Compound  Symmetry  System  experiment  Functional  Remark  Result
rhombohedral B6 N5 Sb1  #155  -  -  PBE0@PBE  -  calculated lowest direct bandgap 2.304 eV
NbMo  Pm-3m  -  -  GGA-PBEsol  -  V/N 16.3 Å^3/atom
CoNi2Cu  R3m  -  -  PET-OMat-S (machine-learned potential)  -  V/N 11.0 Å^3/atom
zinc-blende BeTe  -  -  band gap = 2.8 eV (indirect)  HSE  -  calculated bandgap 2.71 eV
rock-salt SrSe  Fm-3m  -  smallest direct gap = 4.47 eV (NaCl structure, 2 K, at X)  r²SCAN  -  calculated lowest direct bandgap 3.236 eV
hexagonal Al1 Pt1  #187  -  -  GGA-PBEsol  -  minimum optical phonon frequency ω_min at the Γ point (imaginary modes negative) 196.2 cm⁻¹
orthorhombic ordered Sn0.25Si0.75O2  #42  on the lattice of GeSi3O8  -  GGA-PBEsol  doubtful  harmonic mean of the directional hole effective masses 2.068 m₀
Ba2ZrTiO6  P4/mmm  +1% biaxial strain in the (110) plane  unstrained Ba2ZrTiO6 (alloy, Pm-3m): band gap = 3.3 eV (diffuse reflectance)  GGA-PBE  -  calculated bandgap 1.72 eV
tetragonal Br1 C1 Na1 Sr2  #99  -0.75% uniaxial strain along [100]  -  LDA  -  mean density of states in a window of roughly ±0.2 eV centred on E_F 0.354 states/eV per atom
Sn2NF4Br  Pmmm  -  -  GGA-PBEsol  -  V/N 21.2 Å^3/atom
W3MoS4Se4  Pm  -  -  GGA-PBE  doubtful  electron effective mass m* 0.63 m₀
monoclinic ordered Hf0.5Ti0.5Se2  #12  -1.5% biaxial strain in the (001) plane  -  LDA  -  mean density of states in a window of roughly ±0.2 eV centred on E_F 0.216 states/eV per atom